ThTeF2 (Pmmn), uniaxial strain ∥ [001]: -2.4%, transverse dimensions constant by PET-OMat-S (machine-learned potential) => lowest optical-branch frequency at the BZ center (negative for an imaginary mode) 57.66 cm⁻¹
Si2CGe (I-42d), -1.5% (001) biaxial strain by TASK => calculated smallest valence-to-conduction band gap at the same k-point 1.103 eV
Ti3PtZn2 (P4mm) by HSE03 => average volume per atom 15.6 Å3/atom
FeGa2 (Pmmm) by HSE06 => calculated band gap 0.00 eV
CaRhN (P4/mmm) by r2SCAN+D3(BJ)-ATM => calculated band gap 0.00 eV
Mg3Au2Ag (P4/mmm) by r2SCAN => mean density of states in a window of roughly ±0.2 eV centred on E_F 0.274 states/eV per atom, isotropically averaged Drude plasma energy 8.107 eV, intraband plasma energy for polarisation parallel to the basal plane 8.241 eV, intraband plasma frequency ω_p (E ∥ c) 7.831 eV, ρ_0λ averaged over transport directions 9.906 10⁻¹⁶ Ω m², bulk resistivity × MFP, basal plane 9.588 10⁻¹⁶ Ω m²
ordered Cs0.5Rb0.5Te (Pmc21), -2% (001) biaxial strain by DD-r2SCANH => calculated smallest valence-to-conduction band gap at the same k-point 2.345 eV
CdBe3Te4 (Pmm2) by v2-sregTM (remark: doubtful) => direction-averaged hole mass m_h (harmonic mean) 0.373 m0
CoPdSi (P4/nmm) by PBEsol+DMFT => largest persistent d-electron local moment in the paramagnet 0.229 μ_B, instantaneous d-shell moment (maximum over sites) 1.357 μ_B, QP mass enhancement 1.420
SrSnO3 (Cmcm) by r2SCAN+rVV10 => average volume per atom 13.1 Å3/atom; vs expt.: SrSnO3 (Pnma): volume = 13.13 Å³/atom (diffraction)
bismuth oxysulfide (Bi2O2S) (P-3m1), +2% biaxial strain parallel to (0001), zero out-of-plane strain by PET-OMat-S (machine-learned potential) => E_strained − E_unstrained 9.087 meV atom⁻¹, mean in-plane stress σ_∥ (positive = tensile) 3.729 GPa
RuWCN (I41md) by PBEsol => lowest optical-branch frequency at the BZ center (negative for an imaginary mode) -157.5 cm⁻¹
OsAlO4 (P21/c) by PBEsol => average volume per atom 9.8 Å3/atom
Cu2Al3 (P-3m1), applied [11-20]–[0001] shear of +3.6% by HSE06 (remark: without LO-TO splitting) => highest optical phonon frequency at Γ 348 cm⁻¹
ordered Mg0.5Cd0.5S0.25Te0.75 (Cm) by HSEsol => calculated band gap 2.05 eV
Rh2PdSi2 (P4/mbm) by SevenNet-0 (machine-learned potential) => bulk modulus B_0 207 GPa